DFT results

trigonal ordered Mg0.5Zn0.5S0.5Se0.5 [P3m1] by vdW-DF2 -> V/N 25.1 Å³/atom
monoclinic LaYLu2O6 [Pm], +1% uniaxial strain parallel to [100] by revTPSS -> V/N 13.3 Å³/atom
monoclinic ordered CuScS1.5Se0.5 [C2] by PET-OMat-S (machine-learned potential) -> V/N 21.9 Å³/atom
orthorhombic ordered Ga0.25Al0.75Sb [Pmm2] by DFT (PBEsol) -> V/N 27.8 Å³/atom
wurtzite mercury sulfide, -3.6% uniaxial strain parallel to [11-20] by Stillinger-Weber (force field) -> V/N 24.8 Å³/atom; vs measured: unstrained HgS (F-43m): volume = 25.05 Å³/atom (diffraction)
orthorhombic ordered Zr0.5Ti0.5NbSi2 [Pmm2], under 10 GPa pressure by DFT (PBE) -> V/N 15.2 Å³/atom
tetragonal SnCd3Se2Te2 [P4mm], ε_biax = +2% in the (001) plane by DFT (LDA) -> V/N 25.9 Å³/atom
tetragonal BaPbSn2O6 [I-42m], ε_biax = -3% in the (001) plane by DFT (PBE) -> V/N 13.9 Å³/atom
hexagonal Nb2MnCo3 [P6_3/mmc] by DFT (r2SCAN) -> V/N 13.3 Å³/atom
InGaAs2 [Cm] by DFT (PBE) -> V/N 26.6 Å³/atom
AlVC2 [P63mc] by PET-OMat-S (machine-learned potential) -> V/N 11.8 Å³/atom
monoclinic Sc5AlN6 [Cm] by PET-OMAD-S (machine-learned potential) -> V/N 12.6 Å³/atom
orthorhombic ordered Hf0.5Zr0.5O2 [Cmmm], +2% uniaxial strain parallel to [001] by DFT (PBE) -> V/N 13.0 Å³/atom
tetragonal NbWAl6 [P4/mmm] by PET-OMAD-S (machine-learned potential) -> V/N 15.2 Å³/atom
orthorhombic lithium orthoantimonate [Pmn2_1] by DFT (PBE) -> V/N 11.8 Å³/atom; vs measured: Li3SbO4 (P2/c): volume = 9.49 Å³/atom (293 K, diffraction)
monoclinic copper(II) bromide [C2/m], ε_biax = +1.6% in the (001) plane by r2SCAN+D3(BJ) -> V/N 25.1 Å³/atom; vs measured: unstrained CuBr2 (C2/m): volume = 25.58 Å³/atom (293 K, diffraction)
GaAlNP [P3m1] by MACE-MPA-0 (machine-learned potential) -> V/N 15.2 Å³/atom
moschelite (mercurous iodide) by MACE-MPA-0+D3(BJ) (machine-learned potential) -> V/N 36.3 Å³/atom; vs measured: volume = 34.92 Å³/atom (150 K, diffraction)
tetragonal TiNbN2 [P4/mmm] by optB86b-vdW -> V/N 10.1 Å³/atom
orthorhombic Mn2PtGa [Pmmm], +1% uniaxial strain parallel to [010] by MACE-MPA-0 (machine-learned potential) -> V/N 14.3 Å³/atom
cubic lead zirconate [Pm-3m], starting symmetry: Pmmm by revTPSS -> V/N 14.5 Å³/atom; vs measured: PbZrO3 (Pbam): volume = 14.25 Å³/atom (300 K, diffraction)
trigonal Ga2AlN3 [P3m1], +2.4% uniaxial strain parallel to [11-20] by DFT (LDA) -> V/N 10.9 Å³/atom
Mo2S3Se [P3m1], -3% uniaxial strain along [0001] by vdW-DF-cx -> V/N 17.8 Å³/atom
B2 ZrRu [Pm-3m], ε_biax = -2.4% in the (001) plane by DFT (PBE) -> V/N 17.0 Å³/atom; vs measured: unstrained ZrRu (Pm-3m): volume = 17.21 Å³/atom (diffraction)